Calculated properties

YCoIn2 intermetallic (No. 63) / AM05 / V/N: 19.9 Å^3/atom
ordered Mg0.2Cd0.8O (No. 82) / DFT (LDA) / calculated band gap E_g: 0.18 eV
rhodium gallium boride (Rh2GaB2) (No. 139) / r²SCAN+D3(BJ)-ATM / density of states within about 0.2 eV of the Fermi energy: 0.304 states/eV per atom / ħω_p (directional average): 4.357 eV / basal-plane Drude plasma energy ħω_p: 4.983 eV / Drude ħω_p (c-axis component): 2.698 eV / orientation-averaged ρλ product: 13.27 10⁻¹⁶ Ω m² / ab-plane ρ × λ: 10.02 10⁻¹⁶ Ω m²
RbLi2SbBr6 (No. 148), (0001)-plane biaxial strain: -0.8% / DFT-PBEsol / E_strained − E_unstrained: 0.454 meV atom⁻¹ / direction-averaged in-plane stress σ_ip (positive for tension): -0.276 GPa
NaZn2AlSe3S (No. 8) / MACE-MPA-0 (machine-learned potential) / K_0: 46 GPa
Hf4CoPd intermetallic (No. 123) / DFT (r2SCAN) / magnetization M: 0.10 μB/atom
Ni2Ga2Sn intermetallic (No. 164), (0001)-plane biaxial strain: -4.5% / HSE03 (remark: without LO-TO splitting) / highest-frequency Γ mode without LO–TO splitting: 255 cm^-1
Cu2CdZrS2Se2 (No. 42) / MS-PBEl (remark: doubtful: it includes the strain energy of another functional's geometry) / formation energy from the elements: -0.63 eV/atom
H2Hg2O3 (P-3m1) / HSE06+D3(BJ) (remark: without LO-TO splitting) / highest-frequency Γ mode without LO–TO splitting: 3842 cm^-1
B19 WIr (No. 51), (100)-plane biaxial strain: +1.5% / DFT-PBEsol / V/N: 15.0 Å^3/atom; vs measured: unstrained WIr (Pmma): volume 14.78 Å³/atom (diffraction)
Mg2SiO4 (No. 164), (0001)-plane biaxial strain: +1% / DFT-PBEsol / calculated band gap E_g: 4.60 eV; vs measured: unstrained Mg2SiO4 (forsterite, Pnma): optical gap 7.5 eV (single crystal, onset of absorption, possibly excitonic, band gap may be higher, optical transmission)
V3Zn6Al2Ga intermetallic (No. 12) / DFT (r2SCAN) (remark: without LO-TO splitting) / highest-frequency Γ mode without LO–TO splitting: 355 cm^-1